DFT results

compound & space group & system & method & remark & result & lab value \\
\hline
AgAlS2 & Pna21 & at 4 GPa & DFT (r2SCAN) & - & calculated smallest direct gap 2.832 eV & AgAlS2 (I-42d) at ambient pressure: band gap 3.13 eV (single crystal, room-temperature gap) \\
Rb$_{6}$Fr$_{2}$Te$_{3}$Se & Fmm2 & - & DD-RSH-CAM & - & calculated smallest direct gap 3.545 eV & - \\
HgMgS$_{2}$ & R3m & at 3 GPa & PBEsol0 & - & calculated smallest direct gap 2.395 eV & - \\
GaAlAsSb & Pmm2 & - & M06-SX & - & calculated smallest direct gap 1.039 eV & - \\
AlInBSb$_{3}$ & Pmn2$_{1}$ & - & vdW-DF-cx & doubtful: the gap is so narrow that the bands may be crossed or inverted & calculated smallest direct gap 0.131 eV & - \\
chalcopyrite magnesium silicon diphosphide & - & +2.25% shear strain between [100] and [001] & hybrid DFT (HSE06) & - & calculated smallest direct gap 1.967 eV & unstrained MgSiP2 (chalcopyrite, I-42d): band gap 2.34 eV (UV-vis-NIR transmittance) \\
BiSbOS$_{2}$ & Ima2 & - & DSH & - & calculated smallest direct gap 1.846 eV & - \\
ZnHgCdTe$_{3}$ & P3m1 & - & M08-HX & doubtful: differences from other cells or methods may come from unequal k-meshes, smearings or other settings & calculated smallest direct gap 3.345 eV & - \\
Ca3ZnO4 & I4/mmm & - & DD-PBE0 & - & calculated smallest direct gap 5.324 eV & - \\
AlGa$_{2}$InSb$_{4}$ & I$\bar{4}$ & - & evGW@r2SCAN & - & calculated smallest direct gap 1.217 eV & - \\
MgGa2GeN4 & Pm & - & DFT (r2SCAN) & - & calculated smallest direct gap 2.002 eV & - \\
SrSnP2O8 & C2/m & - & r2SCAN+D3(BJ)-ATM & - & calculated smallest direct gap 4.838 eV & - \\
AlInSc$_{2}$N$_{4}$ & P3m1 & - & DFT (LDA) & - & calculated smallest direct gap 1.739 eV & - \\
CdZnSi2As4 & I-4 & +1% biaxial strain in the (100) plane & PBE0 & - & calculated smallest direct gap 2.253 eV; energy relative to the unstrained cell 1.602 meV/atom; mean in-plane stress, positive in tension 1.116 GPa & - \\
NaBrF2 & P63/mmc & at 4 GPa & evGW0@PBEsol & - & calculated smallest direct gap 5.132 eV & - \\
Sn$_{2}$Pb$_{2}$S$_{3}$Se & R$\bar{3}$m & - & HISS+SOC & doubtful: the gap is so narrow that the bands may be crossed or inverted & calculated smallest direct gap 0.089 eV & - \\